Computed values

| crystal | symmetry | case | theory | remark | result | observed |
|---|---|---|---|---|---|---|
| ordered SrHf0.5Zr0.5O3 | #25 | - | PBE | doubtful | hole effective mass (harmonic mean over directions) 1.737 m0 | - |
| Br6K2Se | #225 | +2% strain along the [111] axis, no transverse cell relaxation | PBE+D3 | - | computed bandgap energy 1.65 eV | - |
| AuCu3Sb4 | #10 | - | PBE | - | average DOS within approximately ±0.2 eV of the Fermi level 0.434 states/eV per atom | - |
| HfPtSi | #62 | +1.2% isotropic strain within the (001) plane | PBEsol | - | distance from hafnium to the furthest atom in its first coordination sphere 3.471 Å; strain perpendicular to the (001) plane -0.832 % | - |
| rock-salt NbC | Fm-3m | - | SCAN | - | mean atomic volume 11.1 Å3/atom | volume = 11.16 Å³/atom (diffraction) |
| marcasite-type As2Ru | - | - | PET-MAD-S 1.6 (machine-learned potential) | - | formation energy -0.44 eV per atom | - |
| 24R-SiC | R3m | +3.6% biaxial strain in the (0001) plane | Tersoff (force field) | - | strain-induced change in total energy 43.62 meV atom⁻¹; avg. in-plane stress (+ = tension) 18.59 GPa | - |
| MoN2Ti | #187 | -1% isotropic strain within the (0001) plane | PBEsol | - | mean atomic volume 9.6 Å3/atom | - |
| TiAl2 | Cmmm | - | MEAM (force field) | without LO-TO splitting | highest Γ-point phonon frequency 376 cm^-1 | - |
| O3SiZn ilmenite | - | - | PBEsol | - | energy relative to the Cm phase -203.0 meV atom⁻¹ | - |
| ordered AgInSe0.5Te1.5 | #5 | -2.4% isotropic strain within the (001) plane | PBEsol | - | mean atomic volume 30.7 Å3/atom | - |
| GeN2Zn | #46 | - | PET-OMAD-S (machine-learned potential) | without LO-TO splitting | highest Γ-point phonon frequency 866 cm^-1 | GeN2Zn (Pna21): highest zone-centre phonon = 785.9 cm⁻¹ (single crystal, polarized micro-Raman) |
| LuRu3C | Pm-3m | - | PBEsol | - | mean atomic volume 13.6 Å3/atom | - |
| As2PbSn | #187 | - | rSCAN | - | average Fermi velocity 7.430 10⁵ m/s | - |
| clinocervantite (O2Sb) | - | - | HSEsol | - | computed bandgap energy 3.32 eV | O2Sb (phase not stated): optical gap = 2.95 eV (UV spectroscopy) |
| O7Sc2Ti2 | #12 | +1.5% (010) biaxial strain, out-of-plane dimension fixed | r²SCAN | doubtful | electron effective mass m* 3.26 m0 | - |
| AsGaIn2N2 | #156 | - | PET-OMat-S (machine-learned potential) | - | formation energy 0.05 eV per atom | - |
| BFe2SiSm | #63 | - | PBE | 4f levels left out | computed E_CBM − E_VBM over the mesh k-points only (may exceed the true E_g, taken as 0 if below 0.1 eV) 0.00 eV | - |
| Al2SeS | P-6m2 | -0.8% biaxial strain in the (0001) plane | PBEsol0 | - | computed bandgap energy 2.69 eV | - |
| Li2Na4O5V | #63 | - | PBE+U | - | formation energy -1.94 eV per atom | - |
| I2PPbY | #187 | at 4 gigapascals | PBE+D3(BJ) | doubtful: the gap is so narrow that the bands may be crossed or inverted | computed smallest valence-to-conduction band gap at the same k-point 0.419 eV | - |
| HfO8Ti2W | #115 | +1% isotropic strain within the (110) plane | PBEsol | - | net magnetic moment μ 0.11 μ_B/atom | - |
| ordered TiSSe0.5Te0.5 | - | two-dimensional (2D) nanosheet | r²SCAN | - | computed bandgap energy 0.00 eV | - |
| MgCo6Ge6 | P6/mmm | +2.4% uniaxial strain along [11-20] | r²SCAN | - | lattice parameter along the a axis 5.025 Å; c-axis lattice parameter 7.582 Å; ρ 8.030 g/cm^3; average distance from each atom to its closest neighbor 2.413 Å; minimum first-shell coordination distance d_min of Mg 2.557 Å; distance from magnesium to the furthest atom in its first coordination sphere 3.199 Å | unstrained MgCo6Ge6 (P6/mmm): a = 5.071, c = 7.745 Å (diffraction) |
| tetragonal BaO3Ti | #99 | uniaxial strain ε = +1% along [001] | WC | doubtful | hole effective mass (harmonic mean over directions) 1.270 m0 | - |
| InAlP2 | P-4m2 | -1% uniaxial strain along [001] | PBEsol | - | lattice parameter along the a axis 4.022 Å; c-axis lattice parameter 5.608 Å; ρ 3.729 g/cm^3; average distance from each atom to its closest neighbor 2.418 Å; minimum first-shell coordination distance d_min of Al 2.383 Å; distance from aluminum to the furthest atom in its first coordination sphere 2.383 Å | - |
| PdPtSi2 | #11 | uniaxial strain ε = -1.5% along [100] | PBEsol | - | average DOS within approximately ±0.2 eV of the Fermi level 0.235 states/eV per atom; strain-induced change in total energy 2.360 meV atom⁻¹; axial stress under uniaxial loading (tensile positive) -3.150 GPa | - |
| ordered In0.5Ga0.5As0.5P0.5 | #25 | - | PBEsol | - | polycrystalline transverse sound velocity 2.691 km s⁻¹; Debye temperature from elastic wave velocities 309.3 K | - |
| ordered In0.5Ga0.5As0.5Sb0.5 | #160 | -1.5% isotropic strain within the (0001) plane | PBE+D3(BJ) | - | average DOS within approximately ±0.2 eV of the Fermi level 0.127 states/eV per atom; strain-induced change in total energy 4.018 meV atom⁻¹; avg. in-plane stress (+ = tension) -1.454 GPa | - |
| La2ZnSiO6 | P4/mmm | - | PBEsol | - | lowest Γ-point phonon frequency excluding acoustic modes (imaginary reported as negative) -121.7 cm^-1 | - |
| ZnLiAl | P4mm | - | PBE | - | mean atomic volume 17.3 Å3/atom | - |
| MnNO2Sr | #123 | - | r²SCAN | - | net magnetic moment μ 0.40 μ_B/atom | - |